Computed values

[DFT-LDA] AlFe3B (space group Pm-3m, #221): average DOS within approximately ±0.2 eV of the Fermi level = 1.063 states/eV per atom, spin polarization P close to the Fermi level = -34.65 %, largest single-site spin moment (m_max) = 1.195 μB
[GGA-PBE] GaIn2SbAs2 (space group P3m1, #156), uniaxially strained by +1.6% along [0001]: average DOS within approximately ±0.2 eV of the Fermi level = 0.078 states/eV per atom
[PW91] PdNiSi2 (space group Pmn21): average DOS within approximately ±0.2 eV of the Fermi level = 0.307 states/eV per atom
[r²SCAN+D3(BJ)] MoTiS4 (space group P-6m2, #187), lattice fixed to that of MoWS4 (remark: doubtful): average DOS within approximately ±0.2 eV of the Fermi level = 0.114 states/eV per atom
[r²SCAN] TiTaCN (space group P4/mmm, #123): average DOS within approximately ±0.2 eV of the Fermi level = 0.333 states/eV per atom, average electron speed at the Fermi level = 8.328 10⁵ m/s
[PBE+D3(BJ)] fcc Al: average DOS within approximately ±0.2 eV of the Fermi level = 0.377 states/eV per atom, average electron speed at the Fermi level = 14.84 10⁵ m/s, polycrystalline shear modulus in the Voigt-Reuss-Hill approximation = 39.85 GPa, Young's modulus (Voigt–Reuss–Hill average) = 103.8 GPa, elastic stiffness c11 = 132.3 GPa, elastic stiffness c12 = 65.01 GPa [measured: shear modulus = 26 GPa (typical value), Young's modulus = 69 GPa (293 K), C11 = 108.2 GPa (fcc, single crystal, 298 K), C12 = 61 GPa (face-centred cubic, literature experiment)]
[GGA-PBE] Mo (space group Im-3m): average DOS within approximately ±0.2 eV of the Fermi level = 0.634 states/eV per atom, average electron speed at the Fermi level = 7.734 10⁵ m/s, polycrystalline shear modulus in the Voigt-Reuss-Hill approximation = 117.2 GPa, Young's modulus (Voigt–Reuss–Hill average) = 305.7 GPa, elastic stiffness c11 = 459.7 GPa, elastic stiffness c12 = 161.0 GPa [measured: shear modulus = 125.6 GPa (bcc, polycrystal, 293 K), Young's modulus = 330 GPa (annealed), C11 = 440.8 GPa (bcc, single crystal, 298 K), C12 = 176 GPa (bcc, single crystal, 298 K)]
[r²SCAN] AlZr (space group R-3m, #166), lattice fixed to that of TiAl: average DOS within approximately ±0.2 eV of the Fermi level = 0.773 states/eV per atom, average electron speed at the Fermi level = 5.245 10⁵ m/s
[r²SCAN] FeSrCO2 (space group P4/mmm, #123), (100) in-plane biaxial strain of +2.4%: average DOS within approximately ±0.2 eV of the Fermi level = 0.243 states/eV per atom, spin polarization P close to the Fermi level = 6.33 %, largest single-site spin moment (m_max) = 2.915 μB
[r²SCAN] TaTiS2Te2, two-dimensional crystal, under an in-plane biaxial strain of +2%: average DOS within approximately ±0.2 eV of the Fermi level = 0.551 states/eV per atom
[SCAN] TiHfC2 (space group Pmmn, #59): average DOS within approximately ±0.2 eV of the Fermi level = 0.130 states/eV per atom
[DFT-LDA] GeSi4C5 (space group R3m, #160): average DOS within approximately ±0.2 eV of the Fermi level = 0.169 states/eV per atom
[GGA-PBEsol] FeBi2ScO6 (space group C2/m, #12), lattice fixed to that of RuBi2FeO6 (remark: doubtful): average DOS within approximately ±0.2 eV of the Fermi level = 0.356 states/eV per atom
[GGA-PBE] PtIrMoW (space group Pmm2, #25): average DOS within approximately ±0.2 eV of the Fermi level = 0.520 states/eV per atom, average electron speed at the Fermi level = 5.212 10⁵ m/s, polycrystalline shear modulus in the Voigt-Reuss-Hill approximation = 174.3 GPa, Young's modulus (Voigt–Reuss–Hill average) = 439.6 GPa, ν_VRH = 0.261, aggregate compressional wave velocity V_P = 5.447 km/s
[PBE+D3(BJ)] In2SbAsSeTe5 (space group Pm, #6), (001) in-plane biaxial strain of +1% (remark: doubtful): average DOS within approximately ±0.2 eV of the Fermi level = 0.240 states/eV per atom
[WC] Ag (space group C2/m, #12), (001) in-plane biaxial strain of +2.4%: average DOS within approximately ±0.2 eV of the Fermi level = 0.278 states/eV per atom, average electron speed at the Fermi level = 13.80 10⁵ m/s
[GGA-PBE] MnP-type NiSi: average DOS within approximately ±0.2 eV of the Fermi level = 0.266 states/eV per atom
[r²SCAN+rVV10] In2B2N3P (space group P3m1, #156): average DOS within approximately ±0.2 eV of the Fermi level = 0.264 states/eV per atom
[GGA-PBE] NbSe2, two-dimensional crystal, under an in-plane biaxial strain of +0.75%: average DOS within approximately ±0.2 eV of the Fermi level = 0.921 states/eV per atom, E(ε) − E(0) = 1.152 meV per atom, mean in-plane 2D stress (positive = tensile) = 0.876 N/m
[GGA-PBE] NiPdGe2 (space group Pmn21, #31), uniaxially strained by -1.2% along [010]: average DOS within approximately ±0.2 eV of the Fermi level = 0.308 states/eV per atom
[r²SCAN] NiPt2Fe (space group P4/mmm, #123), P = 3 GPa: average DOS within approximately ±0.2 eV of the Fermi level = 0.572 states/eV per atom, average electron speed at the Fermi level = 4.358 10⁵ m/s, spin polarization P close to the Fermi level = -53.58 %, largest single-site spin moment (m_max) = 3.448 μB
[r²SCAN] TaMo3N4 (space group P2/m), +0.75% uniaxial strain along [001]: average DOS within approximately ±0.2 eV of the Fermi level = 0.472 states/eV per atom, E(ε) − E(0) = 1.223 meV per atom, uniaxial tensile stress (negative in compression) = 5.149 GPa
[GGA-PBEsol] Ru2CoNi (space group P3m1), on the lattice of Ru2IrNi: average DOS within approximately ±0.2 eV of the Fermi level = 1.294 states/eV per atom, spin polarization P close to the Fermi level = -26.07 %, largest single-site spin moment (m_max) = 1.698 μB
[GGA-PBEsol] MnHgTe2 (space group R3m, #160), lattice fixed to that of CdMnTe2 (remark: doubtful): average DOS within approximately ±0.2 eV of the Fermi level = 0.094 states/eV per atom, spin polarization P close to the Fermi level = -6.38 %
[DFT-LDA] CuGeO2 (space group P4/nmm, #129), P = 2.5 GPa: average DOS within approximately ±0.2 eV of the Fermi level = 0.371 states/eV per atom
[DFT-LDA] delta-TiN, (110) plane strained biaxially by +3%, remaining dimensions unchanged: average DOS within approximately ±0.2 eV of the Fermi level = 0.429 states/eV per atom, average electron speed at the Fermi level = 6.879 10⁵ m/s, E(ε) − E(0) = 36.19 meV per atom, average in-plane stress (tensile positive) = 19.95 GPa
[rVV10] PtTaSe4 (space group P2/m, #10): average DOS within approximately ±0.2 eV of the Fermi level = 0.572 states/eV per atom
[WC] PbSiGe2 (space group Pmm2, #25), +6.75% [100]/[001] shear strain: average DOS within approximately ±0.2 eV of the Fermi level = 0.111 states/eV per atom
[GGA-PBE] face-centered cubic Ni: average DOS within approximately ±0.2 eV of the Fermi level = 1.602 states/eV per atom, average electron speed at the Fermi level = 2.916 10⁵ m/s, spin polarization P close to the Fermi level = -78.65 %, largest single-site spin moment (m_max) = 0.646 μB [measured: ordered moment = 0.62 μB (for Ni, neutron scattering)]
[GGA-PBE] fcc Cu: average DOS within approximately ±0.2 eV of the Fermi level = 0.304 states/eV per atom, average electron speed at the Fermi level = 10.91 10⁵ m/s, polycrystalline shear modulus in the Voigt-Reuss-Hill approximation = 50.41 GPa, Young's modulus (Voigt–Reuss–Hill average) = 134.9 GPa, elastic stiffness c11 = 173.9 GPa, elastic stiffness c12 = 121.6 GPa [measured: shear modulus = 46 GPa (99.90% pure), Young's modulus = 125 GPa (fcc), C11 = 170 GPa (fcc, single crystal, listed beside 0 K calculations), C12 = 119.9 GPa (single crystal, 298 K)]
[GGA-PBEsol] MnSnBi (space group Fmmm), -2.25% biaxial strain in the (010) plane: average DOS within approximately ±0.2 eV of the Fermi level = 0.606 states/eV per atom, spin polarization P close to the Fermi level = -12.14 %, largest single-site spin moment (m_max) = 2.985 μB
[GGA-PBEsol] marcasite-type CoSb2, (010) in-plane biaxial strain of -1%: average DOS within approximately ±0.2 eV of the Fermi level = 0.296 states/eV per atom, E(ε) − E(0) = 3.311 meV per atom, average in-plane stress (tensile positive) = -2.704 GPa